Task: estimate the HSE06@PBE result for Mg2GaAl3O8 (space group C2/m) (-0.8% biaxial strain in the (100) plane).
Answer: calculated band gap 5.61 eV

Task: estimate the DFT (PBE) result for LiHgC12 (space group P6/mmm) (remark: doubtful).
Answer: volume per atom 13.9 A^3/atom

Task: estimate the HSE06 hybrid DFT result for Ba2H3NO6 (space group P-62m, no. 189).
Answer: calculated band gap 4.55 eV

Q: What does DFT-LDA give for marcasite-type FeSe2 (space group Pnnm) (remark: doubtful)?
A: The volume per atom is 15.7 A^3/atom.
In experiments on FeSe2 (Pnnm), the volume is 16.58 Å³/atom (diffraction).

Q: What does AM05 give for LaLuTaNbO8 (space group P2, no. 3) ((010) plane strained biaxially by -2%)?
A: The effective mass of electrons is 2.22 m0.

Task: estimate the DFT (PBEsol) result for Cs2AgSbCl6 double perovskite (space group Fm-3m) (+1.8% shear strain between [110] and [001]).
Answer: lowest ω_opt(Γ) (< 0 if imaginary) 12.45 cm^-1, mean electronic dielectric constant ε_∞ 4.845 and polarization-averaged long-wavelength refractive index 2.201

Q: What does DFT (PBE) give for ordered Sn0.375Ge0.625 (space group Pm, no. 6) ([100]–[010] shear strain: +3%)?
A: The energy difference ΔE with respect to the unstrained lattice is 2.358 meV per atom and the σ_shear is 0.925 GPa.

Q: What does HSEsol give for a sheet of AlTaSe2Te2?
A: The calculated band gap is 0.00 eV.

Q: What does DFT-LDA give for YAlO3 (space group R32, no. 155) (same cell size and shape as ScAlO3)?
A: The calculated E_g (direct) is 4.767 eV.

Task: estimate the DFT-LDA result for Zr2TiSnTe8 (space group P2/m, no. 10).
Answer: volume per atom 28.9 A^3/atom

Q: What does DFT (PBEsol) give for rutile SnO2 (ε = +1.5% along [100], all other strain components zero) (remark: without LO-TO splitting)?
A: The highest Γ-point phonon frequency is 718 cm^-1.
Experiment gives unstrained SnO2 (rutile, P42/mnm) a highest zone-centre phonon of 782 cm⁻¹ (single crystal, B2g).

Q: What does r2SCAN meta-GGA give for ordered Sn0.5Ge0.25Si0.25O2 (space group Pmmm, no. 47) (biaxially strained by +2% in the (100) plane, cell otherwise fixed)?
A: The harmonic average of the effective mass of holes over crystal directions is 1.667 m0, the energy difference ΔE with respect to the unstrained lattice is 10.94 meV per atom and the mean in-plane stress (negative in compression) is 8.455 GPa.

Task: estimate the GFN1-xTB (tight binding) result for SnSi4Ge5 (space group R3m).
Answer: volume per atom 24.0 A^3/atom

Task: estimate the DFT (PBEsol) result for Ta2CrC2 (space group R-3m, no. 166) (spins antiparallel between neighbouring (0001) planes).
Answer: net spin moment 0.00 μB/atom

Q: What does r²SCAN+D3(BJ) give for ordered Sn0.25Ge0.25Si0.5O2 (space group C2, no. 5)?
A: The calculated band gap is 4.17 eV.

Task: estimate the r2SCAN meta-GGA result for L12 ScGa3 (space group Pm-3m) (on the lattice of ScAl3).
Answer: mean density of states in a window of roughly ±0.2 eV centred on E_F 0.398 states/eV per atom, average band velocity magnitude at E_F 7.148 10⁵ m/s, G_H 40.59 GPa, polycrystalline Young's modulus (Hill) 104.0 GPa, elastic constant C11 141.7 GPa and elastic constant C12 48.36 GPa

Q: What does DFT (PBEsol) give for Na6SbBi (space group P-6m2, no. 187) (-1% axial strain in the [0001] direction)?
A: The energy difference ΔE with respect to the unstrained lattice is 0.605 meV per atom and the uniaxial stress (tension positive) is -0.469 GPa.

Task: estimate the PET-MAD-S 1.6 (machine-learned potential) result for ordered GaP0.75As0.25 (space group Amm2, no. 38).
Answer: volume per atom 20.8 A^3/atom

Task: estimate the DFT-LDA result for LaAs (space group P63/mmc, no. 194) (at 1 gigapascals) (remark: doubtful: it includes the strain energy of another functional's geometry).
Answer: enthalpy relative to the rock-salt phase 131.0 meV per atom

Task: estimate the DFT (PBE) result for Ga2AlN3 (space group P3m1, no. 156) ([1-100]–[0001] shear strain: +6.75%).
Answer: harmonic average of the effective mass of holes over crystal directions 0.456 m0, energy difference ΔE with respect to the unstrained lattice 15.78 meV per atom and σ_shear 6.675 GPa

Task: estimate the DFT (PBEsol) result for rutile-type NiF2 ((001) plane strained biaxially by +2.4%).
Answer: largest on-site spin moment 1.615 Bohr magnetons, energy difference ΔE with respect to the unstrained lattice 5.640 meV per atom and mean in-plane stress (negative in compression) 3.828 GPa
Experimentally, unstrained NiF2 (rutile, P42/mnm) has an ordered moment of 2 μB (for Ni).

Q: What does DFT (PBEsol) give for rock salt GeS (space group Fm-3m, no. 225) (at 5 gigapascals)?
A: The volume per atom is 17.9 A^3/atom.
As measured, GeS (Pnma) at ambient pressure has a volume of 20.48 Å³/atom (diffraction).

Task: estimate the PBE+U result for Lu2MnO4 (space group P4/ncc, no. 130).
Answer: net spin moment 0.00 μB/atom

Task: estimate the DFT (PBE) result for ordered GeCd0.5Zn0.5O2 (space group Cm, no. 8).
Answer: effective mass of electrons 0.97 m0